Simulation summary

According to GGA-PBEsol, Ba<sub>3</sub>Nb<sub>2</sub>SnO<sub>9</sub> (No. 164) ((10-10) in-plane biaxial strain of -2%) has a cell volume per atom of 13.4 Å³ per atom. According to LDA, WTiSi<sub>2</sub>C<sub>4</sub> (No. 156) (P3m1 site ordering, fraction of unlike pairs = 30%) (remark: doubtful: the average over energy may be far from the value at the Fermi level itself, and can even change the other way) has a D(E) averaged from about 0.4 eV below to about 0.4 eV above E<sub>F</sub> of 0.332 states/eV per atom. According to r²SCAN, CdAl<sub>7</sub> (No. 225) has a cell volume per atom of 16.7 Å³ per atom. According to rVV10, C<sub>9</sub>H<sub>3</sub>Cl<sub>2</sub>NO<sub>2</sub>S (No. 15) (pressurized to 4.5 GPa) has an electron band mass of 3.25 m_e. According to vdW-DF3-opt2, Hf2NiCu3AlGa (P3m1) (at 5 GPa) has a cell volume per atom of 14.2 Å³ per atom. According to HISS, Hf6SnBi2 (P-62m) (-3% uniaxial strain along [0001]) has a D(E) averaged from about 0.2 eV below to about 0.2 eV above E<sub>F</sub> of 0.309 states/eV per atom. According to r²SCAN-L, Pd<sub>6</sub>SbTe<sub>2</sub> (No. 107) has a D(E) averaged from about 0.2 eV below to about 0.2 eV above E<sub>F</sub> of 0.535 states/eV per atom. At the PBEsol+DMFT level, Sr<sub>2</sub>CuPd<sub>3</sub>P<sub>4</sub> (No. 115) ((001) in-plane biaxial strain of +1.5%) shows a largest long-lived d-shell local moment in the paramagnetic state of 0.033 Bohr magnetons, a maximum instantaneous local moment of a d shell of 0.800 Bohr magnetons and a mass enhancement factor of 1.017. At the rev-vdW-DF2 level, VPt2Se3Te3 (Cm) shows a computed band gap of 0.00 eV. At the r²SCAN+D3(BJ) level, CClAs (No. 107) (remark: doubtful) shows a hole effective mass m<sub>h</sub>* harmonically averaged over directions of 1.402 m_e. At the vdW-DF-cx level, Heusler NbCo<sub>2</sub>Al (uniaxial strain ε = -1.5% along [001]) shows a D(E) averaged from about 0.2 eV below to about 0.2 eV above E<sub>F</sub> of 0.425 states/eV per atom, a ⟨v<sub>F</sub>⟩ of 2.775 10⁵ m/s, a degree of spin polarisation around E<sub>F</sub> of 28.81 % and a max. atomic spin moment m<sub>s</sub> of 0.988 Bohr magnetons. Experimentally, unstrained NbCo2Al (Fm-3m) has an ordered moment of 0.67 μB (for Co). According to r²SCAN, LiY<sub>2</sub>Cu<sub>2</sub> (No. 127) has a mass density of 4.854 g/cm3, a mean nearest-neighbour distance of 2.813 Å, a cell parameter a of 7.652 Å, a lattice parameter c of 3.644 Å and a ⟨d⟩ from the Li site to its 14 NNs of 3.319 Å.